DFT results

- ZrPd2 (I4/mmm), on the lattice of TiPd2: HSE06 calculated bandgap energy 0.00 eV
- Ca3STe2 (I4/mmm): HSE06 calculated bandgap energy 2.43 eV
- Mg3Ga (Pm-3m): optPBE-vdW calculated bandgap energy 0.00 eV
- RbHI2 (I4/mcm), constrained to the CsHI2 lattice: sX-LDA calculated bandgap energy 4.17 eV
- NaLaGeO4 (P4/nmm): TASK calculated bandgap energy 3.00 eV
- ScPt2In (I-4m2): HISS calculated bandgap energy 0.00 eV
- AgInAt4 (I-4), +1.6% biaxial strain in the (001) plane: r²SCAN0+SOC calculated bandgap energy 2.14 eV
- 1T-tantalum disulfide, uniaxial strain ε = +1.2% along [11-20]: LDA calculated bandgap energy 0.00 eV
- NaH2N (C2): CAM-B3LYP calculated bandgap energy 6.39 eV
- Ru2Ir2Co (Immm): HSE06 calculated bandgap energy 0.00 eV
- LaSc2Zn (P4/mmm): AM05 calculated bandgap energy 0.00 eV
- GdGa3O6 (R3), uniaxial strain ε = -1.2% along [0001]: PBEsol calculated bandgap energy 2.70 eV
- β-silicon nitride (P6_3/m), under +1.12% shear between [0001] and [1-100]: HSE06 calculated bandgap energy 5.79 eV; vs experimental value: unstrained Si3N4 (amorphous): band gap = 5.0 eV (approximate value)
- Sr3Se2Te (P-3m1), on the lattice of Ba3Se2Te: r²SCAN calculated bandgap energy 2.52 eV
- TaVCu6Zn4 (I4/mmm), at 10 GPa: HSE06 (remark: doubtful: it relaxed to a cell whose proportions differ from the given one's by over 8%) calculated bandgap energy 0.00 eV
- lithium metaborate (Cc): M11 calculated bandgap energy 12.39 eV; vs experimental value: LiBO2 (P21/c): optical gap = 7.56 eV (vacuum-UV transmission cutoff)
- TeSe2 (C2), +0.8% uniaxial strain along [010]: HSE06+D3 (remark: doubtful: the k-points may have missed a band edge, or a crossing of bands) calculated bandgap energy 1.63 eV
- RuCo2Ag (P3m1): PBEsol calculated bandgap energy 0.00 eV
- Co3AsTe4 (I-42m): r²SCAN (remark: doubtful: the run may have ended in a false, metastable or unconverged electronic or spin state) calculated bandgap energy 0.00 eV
- Mg4HgSe2Te3 (Imm2), constrained to the Mg4MnSe2Te3 lattice: PBEsol+U calculated bandgap energy 1.11 eV
- ScPtPdZn (I-4m2): PBEsol calculated bandgap energy 0.00 eV
- RuCuGa2 (Fm-3m): PBEsol+DMFT calculated bandgap energy 0.00 eV
- Ga2Al3P3As2 (Imm2), constrained to the Ga2Al3P3Sb2 lattice: r²SCAN calculated bandgap energy 1.74 eV
- LiVF6 (Fm-3m): r²SCAN+D3(BJ)-ATM calculated bandgap energy 3.41 eV